## orthorhombic sodium ferrate [Cmcm, No. 63]
DFT-PBE results
max. atomic spin moment m_s: 1.180 μ_B

## rhombohedral SnPb4Se5(0 1 0) surface [R-3m, No. 166], 8.6 Å film
DFT (LDA) results
E_surf: 0.43 J m⁻²

## trigonal V2Si3C5 [P3m1, No. 156], v_Si^× (site 2 of 3), 40-atom cell
DFT (r2SCAN) results
average DOS within approximately ±0.4 eV of the Fermi level: 0.385 states/eV per atom

## monoclinic PtZrS2Se2 [Pm, No. 6], ultrathin sheet, 1 layer
rev-vdW-DF2 results
remark: doubtful
CBM depth below vacuum: 4.98 eV

## tetragonal Al2NiRh [P4/mmm, No. 123]
DFT (r2SCAN) results
average DOS within approximately ±0.2 eV of the Fermi level: 0.404 states/eV per atom
mean Fermi velocity ⟨v_F⟩: 4.734 10⁵ m/s

## InTe [I4/mcm]
DFT-PBEsol results
remark: doubtful
Hill-averaged shear modulus G_H: 17.10 GPa
modulus of elasticity (Hill average): 42.55 GPa
elastic stiffness coefficient c11: 43.36 GPa
elastic stiffness coefficient c12: 14.94 GPa
elastic stiffness coefficient c13: 18.66 GPa
elastic stiffness coefficient c33: 63.25 GPa

## ZrTiSi4 [P21/m], (010) surface, 7.3 Å film
optB88-vdW results
calculated E_g: 0.00 eV

## Mn2GaAl [Pmmm], (110) surface, 13.0 Å film
WC results
remark: doubtful: it includes the strain energy of another functional's geometry
E_surf: 1.77 J m⁻²

## rock salt lithium fluoride, V_F^×, 54-atom cell
HSE06@PBE results
calculated largest energy gap near the Fermi level: 7.059 eV
calculated energy separation between the highest filled and lowest empty states: 2.391 eV
net magnetic moment of the simulation cell (spin only): 1 μ_B
max. atomic spin moment m_s: 0.027 μ_B
experiment: undoped LiF (Fm-3m): band gap = 14.0 eV (approximate value)

## trigonal magnesium germanium nitride [P3m1, No. 156]
PET-MAD-S 1.6 (machine-learned potential) results
wavenumber of the lowest-lying optical phonon at the Brillouin zone centre (negative if imaginary): 172.2 cm⁻¹

## PbCrO4 [P21/c], (001) surface, 6.9 Å film
DFT-PBEsol results
remark: doubtful
average distance from each atom to its closest neighbor: 1.777 Å
vertical distance between the film's topmost and bottommost nuclei: 6.473 Å
shortest interatomic distance: 1.603 Å

## rhombohedral GeSb2Se2Te2 [R3m, No. 160], ultrathin sheet, 1 layer
PBE+D2 results
remark: doubtful
ionisation energy: 5.69 eV

## orthorhombic ZnCuAgPt [Pmm2, No. 25]
optB88-vdW results
remark: doubtful: it includes the strain energy of another functional's geometry
formation enthalpy: -0.10 eV per atom

## Ge2SiC [P3m1]
PET-OMat-S (machine-learned potential) results
mean atomic volume: 16.8 A^3/atom

## monoclinic GeSi2N4 [P21/m, No. 11], C_N (site 2 of 4), 12.5% C
DFT-PBE results
net magnetic moment of the simulation cell (spin only): 1 μ_B
max. atomic spin moment m_s: 0.224 μ_B

## cubic indium(0 0 1) surface [I-43d, No. 220], 3.9 Å film
DFT (r2SCAN) results
average distance from each atom to its closest neighbor: 3.001 Å
vertical distance between the film's topmost and bottommost nuclei: 2.740 Å
shortest interatomic distance: 2.932 Å

## monoclinic tungsten diphosphide [C2/m, No. 12]
DFT-PBEsol results
average DOS within approximately ±0.2 eV of the Fermi level: 0.269 states/eV per atom

## hexagonal Ru6ThLaB4 [P6/mmm, No. 191]
PET-MAD-S 1.6 (machine-learned potential) results
elastic stiffness coefficient c44: 97.56 GPa
highest Gamma-point phonon wavenumber of the calculated cell: 672.1 cm⁻¹
mixing enthalpy with respect to P6/mmm ThRu3B2 and P6/mmm LaRu3B2: -5.843 meV atom⁻¹
Poisson's ratio (Voigt–Reuss–Hill average): 0.273
longitudinal wave speed c_L in a polycrystal: 5.847 km s⁻¹
speed of sound (shear waves, polycrystal): 3.267 km s⁻¹

## InGa7N8 [P3m1], neutral N vacancy (site 7 of 8), 48-atom cell, from the pure elements
DFT (LDA) results
defect formation energy: 4.22 eV

## tetragonal HgCdTe2 [P-4m2, No. 115]
DFT-PBEsol results
mean atomic volume: 34.3 A^3/atom

## Sr4Hf3ZrO12 [P4/m]
DFT-PBE results
remark: doubtful
harmonic mean of the directional hole effective masses: 2.513 m0

## galena (PbS) [Fm-3m]
DFT (LDA) results
mean atomic volume: 24.5 A^3/atom
experiment: volume = 26.06 Å³/atom (250 K, diffraction)

## orthorhombic sodium cobalt oxide [Pmmn, No. 59]
DFT-PBEsol results
mean atomic volume: 9.5 A^3/atom

## tetragonal Cd2SeS [P-4m2, No. 115]
SCAN results
mixing enthalpy with respect to F-43m CdS and F-43m CdSe: 6.410 meV atom⁻¹